At the DFT (r2SCAN) level, BWO in P4₂/mnm, tetragonal shows a volume per atom of 14.6 Å³ per atom. When Bi2WO6 (Pca21) is measured, the volume is 13.53 Å³/atom (296 K, diffraction).

According to DFT (r2SCAN), Rb₃BiPa₂O₉ in P3̄m1, trigonal has an E_above_hull of 0.0 meV/atom, a cohesive energy (E_coh) of 5.53 eV per atom, a ρ_calc of 7.34 g/cc and an E_form (SOC) of -2.656 eV per atom.

According to r2SCAN+U, Ba₂BiCu₄O₈ in Cmmm, orthorhombic has a n(Cu 3d) per atom summed over filled states of 9.2, a centroid of the occupied Cu 3d PDOS (EF = 0) of -3.94 eV, a n(O 2p) per atom summed over filled states of 5.2 and a centroid of the occupied O 2p PDOS (EF = 0) of -2.80 eV.

According to r2SCAN+U, Ca₃Ni₃PdO₈ in R3̄m, rhombohedral has a formation energy of -1.93 eV per atom.